First-principles data

With SCAN, we obtain for IrMoTaMn (space group F$\bar{4}$3m) (remark: doubtful: it includes the strain energy of another functional's geometry) a formation energy of -0.37 eV/atom.
As measured, Sn4Au (Ccce) has a = 6.547, b = 11.757, c = 6.496 Å (X-ray diffraction, on the paper's own axes). As measured, Sn4Au (η, PtSn4 type, Aea2) has a density of 9.2 g/cm³. Calculations on η-Sn$_{4}$Au (space group Ccce) with r²SCAN yield a lattice constant a of 6.492 Å, a lattice constant b of 12.04 Å, a lattice constant c of 6.536 Å, a density of 8.737 g/cm³, a mean distance to the nearest neighbour of 2.892 Å and a shortest distance from Sn to its first shell of neighbours of 2.892 Å.
Calculations on Al$_{3}$Pd$_{4}$MgCa$_{2}$ (space group P$\bar{4}$m2) with PBEsol yield a formation energy of -0.72 eV/atom.
Calculations on a two-dimensional (2D) nanosheet of Ga$_{2}$TeSe with vdW-DF-cx (remark: doubtful) yield an electron affinity of 4.09 eV.